Simulation summary

BLYP gives β-Ga2O3 a single-crystal elastic constant C33 of 300 GPa, a single-crystal elastic constant C44 of 32.8 GPa and a single-crystal elastic constant C66 of 88.6 GPa.
RPBE predicts that FeB-type YPt in Pnma has an enthalpy of formation of -1.26 eV atom⁻¹. When it is measured, the formation enthalpy is -208 kJ/mol (powder, direct synthesis calorimetry at 1473 K).
HSE06+D3 gives Nd2Ti2O7 in P21 a V/N of 12.0 A^3/atom. In the lab, it shows a volume of 12.25 Å³/atom (diffraction).
RPBE predicts that cubic IK in Fm-3m has an ω_TO(Γ) of 71.4 cm^-1. Experimentally, it has a zone-centre TO phonon of 102 cm⁻¹ (NaCl type).
r2SCAN+D4 gives orthorhombic BaS5Sn2 in Pccn an enthalpy of formation of -1.04 eV atom⁻¹.
GGA-PBE gives Na2CdGe2S6 in Cc an enthalpy of formation of -0.69 eV atom⁻¹.
LDA gives tetragonal spinel Mn3O4 an isotropic modulus of rigidity of 40.8 GPa, an aggregate Young's modulus of 116 GPa, a Poisson coefficient ν in the isotropic approximation of 0.415, a single-crystal elastic constant C11 of 289 GPa, a single-crystal elastic constant C12 of 196 GPa and a single-crystal elastic constant C13 of 196 GPa.
MS2 gives tetragonal CsAuI3 perovskite in I4/mmm a V/N of 41.4 A^3/atom. Measurements on it find a volume of 41.49 Å³/atom (297 K, diffraction).